trigonal Mn₂Al₂Si (space group P3̄m1) / LDA / density of states within about 0.2 eV of the Fermi level 0.729 states/eV per atom / spin polarisation near the Fermi level -0.87 % / largest spin moment on one atom 1.615 μB
TaRh3 (space group P63/mmc) / WC / density of states within about 0.2 eV of the Fermi level 0.668 states/eV per atom
monoclinic MnTiVO₄ (space group Cm), under biaxial strain of +0.8% in the (010) plane / r2SCAN (remark: doubtful: the average over energy may be far from the value at the Fermi level itself, and can even change the other way) / density of states within about 0.2 eV of the Fermi level 0.166 states/eV per atom
LaZn2GeC (space group Cmcm), +1.6% biaxial strain in the (001) plane / MVS / density of states within about 0.2 eV of the Fermi level 0.427 states/eV per atom
orthorhombic V₂In (space group Cmcm) / r2SCAN+D3(BJ)-ATM / density of states within about 0.2 eV of the Fermi level 0.911 states/eV per atom
phi-AgIn2 (space group I4/mcm), +1.5% uniaxial strain along [001], other dimensions held / r2SCAN+SOC / density of states within about 0.2 eV of the Fermi level 0.378 states/eV per atom
tetragonal Ta₅WCo₄ (space group P4/mmm), keeping the Ta₅WMo₄ lattice / PBEsol / density of states within about 0.2 eV of the Fermi level 0.783 states/eV per atom / spin polarisation near the Fermi level 43.35 % / shear modulus (Hill average) 46.59 GPa / Young's modulus (Hill average) 125.7 GPa / elastic constant C11 228.1 GPa / elastic constant C12 102.0 GPa
monoclinic RuBi₂ (space group C2/m) / PBEsol / density of states within about 0.2 eV of the Fermi level 0.643 states/eV per atom / shear modulus (Hill average) 14.11 GPa / Young's modulus (Hill average) 38.87 GPa / Poisson's ratio (Hill average) 0.378 / longitudinal speed of sound in a polycrystal 2.482 km/s / transverse speed of sound in a polycrystal 1.101 km/s
CaMn2P2 (space group I4/mmm), +1% biaxial strain in the (001) plane, other dimensions held / r2SCAN / density of states within about 0.2 eV of the Fermi level 0.574 states/eV per atom / spin polarisation near the Fermi level -48.37 % / largest spin moment on one atom 1.463 μB [observed: unstrained CaMn2P2 (P-3m1): ordered moment = 4.2 μB (single crystal, for Mn, 6 K, single-crystal neutron diffraction)]
tetragonal Mn₂AlGa (space group P4/mmm) / HISS / density of states within about 0.2 eV of the Fermi level 0.288 states/eV per atom / spin polarisation near the Fermi level -9.09 % / largest spin moment on one atom 4.345 μB
CoAu3Cu (space group C2/c) / HSE06 (remark: not the ground state) / density of states within about 0.2 eV of the Fermi level 0.237 states/eV per atom / spin polarisation near the Fermi level -5.39 % / largest spin moment on one atom 2.099 μB
trigonal TiSi₃NbC₅ (space group P3m1), -0.5% strain applied along the [0001] axis / optB88-vdW / density of states within about 0.2 eV of the Fermi level 0.317 states/eV per atom